Computed values

- marcasite-type FeSe2: SevenNet-l3i5 (machine-learned potential) volume 17 Å³ per atom [observed: volume = 16.51 Å³/atom (148 K, diffraction)]
- SrCuSb in P63/mmc: r²SCAN lattice parameter a 4.514 Å, c-axis lattice parameter 8.896 Å, mass per unit volume 5.774 g/cc, mean nearest-neighbour (NN) spacing 2.879 Å, minimum first-shell distance around Sb 2.606 Å, d_max from Sb to its first coordination shell 2.606 Å [observed: a = 4.527, c = 8.752 Å (powder, X-ray diffraction)]
- BeAl in Pm-3m: revPBE computed Eg 0.0 eV
- GaB3N3As in Pmm2: PBE+D3(BJ) (remark: doubtful) hole effective mass (harmonic mean over directions) 0.395 m₀
- ZrNbN2 in P-3m1: GGA-PBEsol volume 11 Å³ per atom
- antiperovskite Co3InN: GGA-PBE volume 11 Å³ per atom
- ordered SnS0.75Se1.25 in Cm, Cm order with 33% unlike pairs: PET-OMat-S+D3(BJ) (machine-learned potential) ΔEf -0.4 eV/atom
- BeAu2 in I4/mmm: PET-OMat-S (machine-learned potential) volume 15 Å³ per atom
- LaHgAl3 in I4mm: r²SCAN volume 22 Å³ per atom
- Heusler MnCo2Si in Fm-3m: GGA-PBE near-Fermi-level density of states (DOS, window half-width ≈ 0.2 eV) 0.292 states/eV per atom, average electron speed at the Fermi level 5.320 10⁵ m/s, spin polarization near the Fermi level 99.43 %, largest local spin magnetic moment μ_spin 2.851 μ_B [observed: ordered moment = 3.57 μB (Heusler, for Mn)]
- Ni3AgAl4 in Cmmm: PET-OMat-S (machine-learned potential) bulk elastic modulus 141 GPa
- SnSSe, nanosheet, +2% biaxial strain in its plane: GGA-PBE EA 5.2 eV
- ZnGeN2 in R3m: GGA-PBEsol volume 12 Å³ per atom [observed: ZnGeN2 (Pna21): volume = 11.40 Å³/atom (diffraction)]
- Ga2AlN3 in P3m1, +3% uniaxial strain along [11-20]: r2SCAN+D3(BJ) electron band mass 0.21 m₀
- Cu2SnPAs in P4mm: DFT-LDA (remark: doubtful) near-Fermi-level density of states (DOS, window half-width ≈ 0.2 eV) 0.336 states/eV per atom
- ordered Mg0.5Zn0.5O in Cm: GGA-PBEsol ΔEf -2.1 eV/atom
- BaCaHf2O6 in I-42m, at 3 GPa: GGA-PBEsol lattice parameter a 5.669 Å, c-axis lattice parameter 8.266 Å, mass per unit volume 7.880 g/cc, mean nearest-neighbour (NN) spacing 2.168 Å, minimum first-shell distance around Hf 2.067 Å, d_max from Hf to its first coordination shell 2.069 Å
- SnS2 in Fd-3m, -1.6% uniaxial strain along [111]: PBE0@PBE computed Eg 2.6 eV [observed: SnS2 (P-3m1): band gap = 2.1 eV (n-type)]
- ordered W0.5Mo0.5Te2 in P-6m2, -0.8% uniaxial strain along [1-100]: rVV10 lattice parameter a 3.577 Å, c-axis lattice parameter 14.27 Å, mass per unit volume 8.257 g/cc, mean nearest-neighbour (NN) spacing 2.761 Å, minimum first-shell distance around W 2.763 Å, d_max from W to its first coordination shell 2.769 Å
- AlVC2 in P3m1, +2% biaxial strain in the (0001) plane: PET-OMAD-S (machine-learned potential) volume 11 Å³ per atom
- ScTaO4 in Cmmm: WC computed Eg 2.5 eV
- γ-Ca2SiO4, -3% biaxial strain in the (001) plane: r²SCAN d_max from Si to its first coordination shell 1.651 Å, lattice strain Δd/d0 of the (001) planes 2.272 %
- TaW3 in Pm-3n, +2% biaxial strain in the (110) plane: PET-OMAD-S (machine-learned potential) E_strain 16.42 meV/atom, half-trace of the in-plane stress tensor (compression negative) 7.774 GPa
- wurtzite AlP in P63mc: r²SCAN mass per unit volume 2.348 g/cc, mean nearest-neighbour (NN) spacing 2.367 Å, lattice parameter a 3.862 Å, c-axis lattice parameter 6.346 Å, shortest interatomic distance involving Al 2.367 Å [observed: AlP (zincblende, F-43m): density = 2.401 g/cm³]